First-principles data

Formula & Space group & Case & Theory & Remark & Theoretical band gap [eV] & experimental value \\
\hline
Ta4Au & #87 & - & optB86b-vdW & - & 0.0 & - \\
Mg3Te2S & #9 & pressure: 1 GPa & HSE06 & - & 3.3 & - \\
MgSc2Hf & #65 & - & HSE06 & - & 0.0 & - \\
ScInZnSe3 & Cmcm & +2% biaxial strain in the (010) plane, other dimensions held & r²SCANh & - & 2.0 & - \\
Sr2AlNbO6 & #225 & biaxially strained by -1% in the (001) plane & HSE06 & - & 4.6 & - \\
RbLi2As & #166 & in the RbLi2Sb lattice & MN15-L & - & 0.6 & - \\
Y3Co2Ga & #123 & - & HSE06 & - & 0.0 & - \\
GaAl3As3Sb & #156 & biaxially strained by +1.2% in the (0001) plane & PBEsol & doubtful: the gap is so narrow that the bands may be crossed or inverted & 0.1 & - \\
Na2Pb2S3 & #12 & - & HSE06 & - & 1.9 & - \\
Ti4Bi2Sb5As & #38 & biaxially strained by +2.4% in the (010) plane & r2SCAN & - & 0.0 & - \\
B2 RhAl & Pm-3m & -2% biaxial strain in the (111) plane & AM05+SOC & - & 0.0 & - \\
Cs2PbF6 & #164 & - & HSE06 & - & 5.9 & - \\
HfZrIn & P4/nmm & - & HSEsol & - & 0.0 & - \\
LiLaOS & P4/nmm & - & HSEsol & - & 4.1 & - \\
AgSbS2 & Pnma & - & HSE06+D3(BJ) & - & 2.1 & AgSbS2 (miargyrite, monoclinic, Cc): band gap = 1.72 eV (powder, diffuse reflectance spectroscopy) \\
Ag2Ga2TeSe3 & #5 & - & HSE06 & - & 1.3 & - \\